First-principles data

crystal	space group	method	remark	result	expt.
spinel CuRh2S4	Fd-3m, cubic	vdW-DF2	-	cell length a 10.182 Å	a = 9.72 Å (spinel)
rock-salt GdAs	-	HSE06	-	ΔE_f -1.70 eV/atom	formation enthalpy -74.4 kcal/mol, or -1.61 eV/atom (NaCl structure)
monoclinic Zn2MoO4(SeO3)	P2_1, monoclinic	HSE06	-	average volume per atom 14.5 Å³/atom	volume 13.87 Å³/atom (293 K, diffraction)
orthorhombic K2SO4	-	BLYP	-	average volume per atom 17.0 Å³/atom	volume 15.36 Å³/atom (200 K, diffraction)
orthorhombic InVO4	Cmcm, orthorhombic	PBEsol	-	C33 142 GPa; C44 44.5 GPa; C66 34.3 GPa	-
full-Heusler Co2TiSi	-	PET-OMATPES (a learned potential that was trained on r2SCAN), at its own relaxed structure and not DFT's	-	average volume per atom 11.7 Å³/atom	-
CsSmCdSe3	Cmcm	r2SCAN+rVV10	-	average volume per atom 31.8 Å³/atom	volume 31.66 Å³/atom (153 K, diffraction)
alpha-Hf	-	rev-vdW-DF2	-	cell length a 3.173 Å; unit-cell edge length c 5.020 Å	a = 3.196, c = 5.051 Å (diffraction)
monoclinic W18O49	-	vdW-DF3-opt2	-	average volume per atom 13.3 Å³/atom	volume 13.16 Å³/atom (diffraction)
rock-salt EuS	-	r2SCAN	-	spin contribution to the Eu magnetic moment 6.77 μB	-
alpha-Fe2O3	R-3c, rhombohedral	PET-OMat, Reuss's bound at 300 K, on a structure that the potential relaxed and DFT didn't	-	compression modulus 179 GPa	bulk modulus 225 GPa (hematite, isothermal)
trigonal MnBr2	P-3m1, trigonal	rev-vdW-DF2	-	cell length a 3.829 Å; unit-cell edge length c 6.221 Å	a = 3.868 Å (CdI2 type)
orthorhombic K3SbS4	-	B3LYP	the highest polar mode's	frequency of the q = 0 transverse optical mode 366 cm^-1	-
cubic SrGeO3	Pm-3m, cubic	revPBE+D3	-	cell length a 3.828 Å	-
bixbyite In2O3	-	BEEF-vdW, with its ensemble's spread	-	ΔE_f -1.58 eV/atom	formation enthalpy -221.3 kcal/mol (298 K)
monoclinic MoF5	C2/m, monoclinic	HSE06+D3	D3 may have made this false	total magnetic moment per atom 0.00 Bohr magnetons per atom	-
monoclinic Cs2ZnGe3S8	P2_1/c, monoclinic	r2SCAN0	it relaxed far from the starting structure	computed E_g^dir 4.34 eV	-
monoclinic CaCuP2O7	P2_1/c, monoclinic	B3LYP	-	low-frequency dielectric constant 7.9	static permittivity 9.8 (monoclinic, ceramic, LCR meter)
Pd2MnSn	Fm-3m	revPBE	-	ΔE_f -0.41 eV/atom	-
RbTiO(AsO4)	Pna21	BLYP	-	ε_∞ 3.74	-
marcasite-type FeSe2	-	MS2	-	orientation-averaged shear modulus G 100 GPa; polycrystalline Young's modulus E 234 GPa; isotropic transverse contraction ratio 0.171; C11 249 GPa; C12 38.3 GPa; C13 75.9 GPa	-
L12 LaPd3	Pm-3m	vdW-DF3-opt2	-	cell length a 4.188 Å	a = 4.225 Å (diffraction)
filled skutterudite CeFe4P12	Im-3, cubic	RPBE	-	spin contribution to the Ce magnetic moment 0.00 μB	-
tetragonal Ca2MgSi2O7	P-42_1m, tetragonal	vdW-DF3-opt2	-	average volume per atom 12.7 Å³/atom	volume 12.81 Å³/atom (diffraction)